DFT results

LDA gives NiZr$_2$ (space group I4/mcm, #140) (+2.4% strain applied along the [100] axis) a density of electronic states g(E) within roughly 0.2 eV on either side of the Fermi level of 0.985 states/eV per atom, an E$_{strain}$ of 2.627 meV per atom and a σ$_{uniaxial}$ (tensile > 0) of 2.036 GPa. EAM (force field) gives AlCuAg$_2$ (space group P3m1, #156) (remark: without LO-TO splitting) a top zone-centre optical mode of 258 cm-1. AM05 gives In (space group I4/mmm, #139) (+0.5% biaxial strain parallel to (001)) a density of electronic states g(E) within roughly 0.2 eV on either side of the Fermi level of 0.449 states/eV per atom, an average v$_F$ of 15.29 10⁵ m/s, an isotropically averaged Drude plasma energy of 10.64 eV, an ω$_p$ (basal plane) of 10.77 eV, a ħω_p,c of 10.39 eV and an orientation-averaged ρλ product of 7.128 10⁻¹⁶ Ω m². In the lab, unstrained In (I4/mmm) shows a plasma energy of 10.9 eV (unrestricted Drude plus two-Lorentz fit). MACE-MPA-0 (machine-learned potential) predicts that Au (space group Fm-3m) has an incompressibility of 135 GPa. Measurements on it find a bulk modulus of 173.2 GPa (298 K, isothermal). SevenNet-0 (machine-learned potential) predicts that K2O6BrCl (space group R3m) has a θ$_D$^el of 164.8 K. GGA-PBEsol gives LiBa (space group Pm-3m, #221) a conduction-electron mean free path at 300 K of 3.581 nm. GGA-PBEsol predicts that half-Heusler CdLiN (space group F-43m, #216) (remark: without LO-TO splitting) has a top zone-centre optical mode of 337 cm-1. GGA-PBEsol predicts that CuAu-ordered GaInP$_2$ (space group P-4m2, #115) has a calculated E$_g$^dir of 0.906 eV. In the lab, GaInP2 (alloy, F-43m) shows a band gap of 1.9 eV (295 K). r²SCAN gives MoNb$_2$ (space group P-3m1, #164) an elastic modulus C$_{13}$ of 178.5 GPa, an elastic modulus C$_{33}$ of 218.8 GPa, an elastic modulus C$_{44}$ of 74.29 GPa, an isotropically averaged Drude plasma energy of 8.153 eV, an ω$_p$ (basal plane) of 8.130 eV and a ħω_p,c of 8.198 eV. GGA-PBEsol predicts that ZnTe (space group F-43m) (at 1 GPa) has a V/N of 27 Å3/atom. In the lab, ZnTe (F-43m) at ambient pressure shows a volume of 28.22 Å³/atom (diffraction). PET-MAD-S 1.6 (machine-learned potential) gives Mo$_2$NbTa (space group Fm-3m, #225) (at the lattice parameters of TaWMo$_2$) an incompressibility of 178 GPa. LDA predicts that Ta$_2$Si (space group I4/mcm, #140) (external pressure of 12 GPa) has a density of electronic states g(E) within roughly 0.2 eV on either side of the Fermi level of 0.542 states/eV per atom.